First-principles data

We ran HSE06@PBE on ordered WSe1.5Te0.5 in Pmc2_1 and found that its theoretical min. direct gap is 1.372 eV.
Measurements on unstrained Co (P63/mmc) find an ordered moment of 1.71 μB (powder, for Co). We ran PBEsol on hcp Co in P6_3/mmc (-1.2% biaxial strain in the (0001) plane) and found that its max. atomic spin moment m_s is 1.558 μB.
When a neutral Ni vacancy defect (v_Ni) in PtNi2 in P-3m1 (27-atom supercell, Pt-rich conditions) is calculated with PET-OMat-S (machine-learned potential), the formation energy E_f is 1.44 eV.
When a neutral Ga antisite on the Al site (Ga_Al) (site 1 of 5) in GaAl5N6 in Cm (36-atom supercell) is calculated with HSE06@PBE, the theoretical max. energy gap near E_F is 5.172 eV and the theoretical energy of the lowest unoccupied state relative to the highest occupied state is 5.172 eV.
We ran LDA on a (110) slab of KMnFeAs2 in Cmme (9.7 Å thin film) and found that its theoretical energy band gap is 0.00 eV.
When a neutral Co antisite on the P site (Co_P) in CaCo2P2 in I4/mmm (25-atom supercell) is calculated with PBE, the DOS within ~0.4 eV of E_F is 0.752 states/eV per atom, the spin polarization ratio near the Fermi energy is 2.15 %, the net spin magnetic moment per cell is 4.702 μB and the max. atomic spin moment m_s is 0.786 μB.
We ran LDA on In2GeCl3I3 in R3m and found that its formation energy is -0.77 eV/atom.
We ran vdW-DF2 on a neutral Ru vacancy defect (v_Ru) in marcasite-type RuP2 (24-atom supercell, Ru-rich conditions) (remark: doubtful: it includes the strain energy of another functional's geometry) and found that its formation energy E_f is 3.11 eV.
When a (11-20) slab of ordered Sc0.5In0.5N in P3m1 (7.1 Å thin film) is calculated with r²SCAN, the surface energy per unit area is 1.61 J/m².
When a sheet of In6Se5S in Cm (2 layers) is calculated with PBE0@PBE (remark: doubtful), the EA is 4.15 eV.
When a sheet of WSSe in R3m (1 layer) is calculated with PBE+D3(BJ) (remark: doubtful), the IP is 5.73 eV.
We ran optB88-vdW on Se-site Cl (Cl_Se) (next to 3 Sc) in ScGe2SbSe5 in P3m1 (x_Cl = 20%) and found that its theoretical energy of the lowest unoccupied state relative to the highest occupied state is 0.000 eV.